PBE+D3(BJ) run on SnSSe [P3m1], cell parameters taken from GeSSe finished: theoretical smallest valence-to-conduction band gap at the same k-point = 1.322 eV
PBE0@PBE run on Si2N2O [Cmc21], biaxial ε∥ = -1%, (100) plane finished: theoretical smallest valence-to-conduction band gap at the same k-point = 7.352 eV
B3LYP run on CdPbS2 [P3m1], cell parameters taken from CdHgS2 finished: theoretical smallest valence-to-conduction band gap at the same k-point = 2.853 eV
HSE06@PBE run on Ta2O5 [Cmmm], under uniaxial strain of -1.5% in the [100] direction finished: theoretical smallest valence-to-conduction band gap at the same k-point = 4.580 eV [experiment: unstrained Ta2O5 (Amm2): band gap = 4.0 eV (powder, diffuse reflectance)]
HSE06@PBE run on Ga4Al2P3Sb3 [P-4m2] finished: theoretical smallest valence-to-conduction band gap at the same k-point = 0.877 eV
GW (G0W0@PBE) run on InBr [Cmcm], under uniaxial strain of -2% in the [100] direction finished: theoretical smallest valence-to-conduction band gap at the same k-point = 2.099 eV [experiment: unstrained InBr (Cmcm): smallest direct gap = 2.33 eV (2 K, polarised reflection)]
HSE06@PBE run on alpha-Si3N4 [P31c], -0.5% biaxial strain in the (11-20) plane finished: theoretical smallest valence-to-conduction band gap at the same k-point = 6.138 eV [experiment: unstrained Si3N4 (P31c): optical gap = 5.6 eV (powder, diffuse reflectance edge)]
PBEsol+D3(BJ) run on Mg3CTe [Pm-3m], biaxial ε∥ = +0.8%, (001) plane finished: theoretical smallest valence-to-conduction band gap at the same k-point = 0.686 eV
HSE06 run on ordered Sc0.25Al0.75N [P3m1], 16 GPa finished: theoretical smallest valence-to-conduction band gap at the same k-point = 4.355 eV
HSE06@PBE run on Cd2MgS3 [P3m1], (0001) in-plane biaxial strain of +3.6%, no out-of-plane cell relaxation finished: theoretical smallest valence-to-conduction band gap at the same k-point = 2.354 eV
PBE run on ordered Hf0.5Zr0.5S2 [P2/m], +6.75% shear deformation between [010] and [100] finished: theoretical smallest valence-to-conduction band gap at the same k-point = 0.914 eV
HSE06 run on BiSbSe3 [C2/m] (remark: doubtful: the step to a band edge, which was taken from another method's bands, may not hold here) finished: theoretical smallest valence-to-conduction band gap at the same k-point = 0.524 eV
PBEsol run on Pb2AlBiO6 [Fm-3m] (remark: doubtful: the gap is so narrow that the bands may be crossed or inverted) finished: theoretical smallest valence-to-conduction band gap at the same k-point = 0.123 eV
GW (G0W0@PBE) run on Al3As2Sb [P3m1], (10-10) in-plane biaxial strain of +1.5%, no out-of-plane cell relaxation finished: theoretical smallest valence-to-conduction band gap at the same k-point = 1.306 eV
PBEsol run on ordered YSc0.5Al0.5N2 [R3m], +4.5% shear deformation between [1-100] and [11-20] (remark: doubtful: the gap is so narrow that the bands may be crossed or inverted) finished: theoretical smallest valence-to-conduction band gap at the same k-point = 0.917 eV
r²SCAN+rVV10 run on AuAlCl4 [C2/m] finished: theoretical smallest valence-to-conduction band gap at the same k-point = 2.199 eV